PET-OMat-S (machine-learned potential) gives Ti6CrMn3Ir2 [Amm2] a G_VRH of 77.45 GPa, a polycrystalline Young's modulus (Hill) of 203.1 GPa, a maximum zone-centre phonon frequency ω_max of the modelled cell of 336.1 cm⁻¹, a mixing enthalpy with respect to Cmmm Ti6CrMn5 and Cmmm Ti6CrIr5 of -87.72 meV atom⁻¹, a Poisson's ratio (Voigt–Reuss–Hill average) of 0.311 and a polycrystalline longitudinal sound velocity of 5.668 km s⁻¹.

PET-OMat-S (machine-learned potential) predicts that Ca3 Ge2 Sr1 [Pmc2_1] has a V/N of 29.7 A^3/atom.

BLYP predicts that In_Mg in Al1 Mg1 Zr6 [P4/mmm] (1 out of 4) has a N(E) within ~0.4 eV of EF of 0.965 states/eV per atom.

DFT (r2SCAN) predicts that V_Te^{×} (next to 1 Ca, 2 Pb and 3 Sr) in Ca1 Pb1 Sr2 Te4 [P2/m] (pure-element reservoirs, 32-atom supercell) has an energy of formation of 3.54 eV.

hybrid DFT (HSE06) gives a neutral Fe-on-Rh antisite in Ca3RhFeO6 [R-3c] (44-atom cell, from the pure elements) an energy of formation of -1.38 eV.

r2SCAN+D3(BJ) predicts that Pt1 S9 Se1 Sn4 [Cm] has an average spacing between neighboring layers of 5.888 angstrom.

HSEsol predicts that Ba1 F1 Mn1 P1 [P4/nmm] has a highest spin magnetic moment among all atomic sites of 3.503 Bohr magnetons.

GAM predicts that Co1 Hf1 Si2(100) [Cmcm] (t_film = 9.3 Å) has a N(E) within ~0.2 eV of EF of 0.590 states/eV per atom.

DFT-PBEsol predicts that H_i^{×} in Ag1 Cu1 Sn1 Te3 [P2_1/m] (pure-element reservoirs, 24-atom supercell) has an energy of formation of 0.55 eV.

DFT (r2SCAN) gives V_Nb^{×} (site 3 of 3) in C1 Nb10 Si6 [P-31m] (supercell size: 34 atoms) a N(E) within ~0.4 eV of EF of 0.442 states/eV per atom.

hybrid DFT (HSE06) gives P_i^{×} in Ba1 P2 Pt2 Y1 [P-3m1] (pure-element reservoirs, 24-atom supercell) (remark: doubtful: it includes the strain energy of another functional's geometry) an energy of formation of 1.77 eV.

MACE-MPA-0 (machine-learned potential) predicts that Ba1 O1 [F-43m] has a V/N of 27.5 A^3/atom.

DFT-PBEsol predicts that Mg1 S2 Te1 Zn2 [Imm2] has an orientationally averaged effective hole mass (harmonic average) of 0.558 m_e, a G_VRH of 22.11 GPa, a polycrystalline Young's modulus (Hill) of 59.06 GPa, a Poisson's ratio (Voigt–Reuss–Hill average) of 0.336 and a polycrystalline longitudinal sound velocity of 4.645 km s⁻¹.

HLE16 predicts that a 2D sheet of Al1 P1 S1 Si1 [P3m1] (layer number N = 1) (remark: doubtful) has an ionization energy of 7.62 eV.

BEEF-vdW gives V_Ni^{×} (site 2 of 2) in Ag1 In5 Ni2 Pd2 [P3m1] (pure-element reservoirs, 30-atom supercell) an energy of formation of 0.34 eV.

MEAM (force field) predicts that Co4 Mn1(110) [I4/m] (t_film = 11.6 Å) has a γ_surf of 1.99 J m-2.

MACE-MPA-0 (machine-learned potential) gives C2 Ti1 V2(010) [Immm] (t_film = 8.0 Å) a γ_surf of 2.64 J m-2.

optPBE-vdW gives Co1 Mo1 Ni2 Si5(010) [Imm2] (t_film = 3.8 Å) a N(E) within ~0.2 eV of EF of 0.768 states/eV per atom.

HISS predicts that a sheet of orthorhombic SiAs2 [Pbam] (3 layers) has a calculated band gap of 2.04 eV.

HISS+SOC gives a 2D sheet of Re1 S5 Se1 Ta2 [Cm] (layer number N = 1) (remark: doubtful) a work function of 6.42 eV.

r2SCAN0 gives Sr3Ta2O8 [R-3m] a calculated largest energy gap near the Fermi level of 6.864 eV and a calculated energy separation between the highest filled and lowest empty states of 6.864 eV.

DFT-PBEsol predicts that the (11-20) surface of La2Ni2GeSi [P-6m2] (4.1 Å film) has a work function of 3.76 eV.

DFT (r2SCAN) predicts that Al_La^{×} (site 1 of 4) in Al1 La9 Sn2 [P4/mmm] (supercell size: 24 atoms) has an average displacement of first-nearest-neighbor atoms away from the defect site of -0.169 angstrom and a largest displacement magnitude among host-lattice atoms of 0.253 angstrom.

r2SCAN+SOC gives Ru_Ti in C54 TiSi2 [Fddd] (1 out of 12) a N(E) within ~0.4 eV of EF of 0.311 states/eV per atom.

DFT (r2SCAN) predicts that EuMgAl3 [F222] has a V/N of 22.4 A^3/atom.

In experiments on Cl6 Cs2 Na1 Ti1 (Fm-3m), a = 10.394 Å (X-ray powder diffraction). DFT (r2SCAN) predicts that Cl6 Cs2 Na1 Ti1 [Fm-3m] has a lattice parameter a of 10.40 angstrom, a theoretical density of 3.240 g/cm³, a nearest-neighbor distance averaged over all atoms of 2.717 angstrom and a smallest interatomic separation of 2.434 angstrom.

DFT (r2SCAN) gives Mo_Ru^{×} (8-fold site) in Al1 Cu1 Mo2 Ru4 [R-3m] (pure-element reservoirs, 32-atom supercell) an energy of formation of 0.79 eV.

Experimentally, Cs2SnBr6 (Fm-3m) has a = 10.8 Å. DFT (r2SCAN) gives vacancy-ordered double perovskite Cs2SnBr6 [Fm-3m] a lattice parameter a of 10.98 angstrom, a theoretical density of 4.338 g/cm³, a nearest-neighbor distance averaged over all atoms of 2.908 angstrom and a smallest interatomic separation of 2.630 angstrom.

GAM predicts that Pb6Te3SeS2 [Pmmm] has an E_form of -0.34 eV atom⁻¹.

DFT-PBEsol predicts that a neutral Sn-on-Ge antisite (site 6 of 6) in SnGe3 [R3m] (32-atom cell, Ge-rich) has an energy of formation of 0.14 eV.

hybrid DFT (HSE06) gives N6 Nb3 Ta5 [C2/m] a V/N of 11.7 A^3/atom.

DFT (r2SCAN) predicts that C_N (next to 4 Hf and 1 N) in Hf2 N2 O1 [C2/m] (x_C = 16.7%) has a lattice parameter a of 13.92 angstrom, a length of lattice vector b of 3.237 angstrom, a c of 8.036 angstrom, an average bond length at the dopant site (5 nearest neighbors) of 2.155 angstrom and a relative change in mean atomic volume of 0.836 %.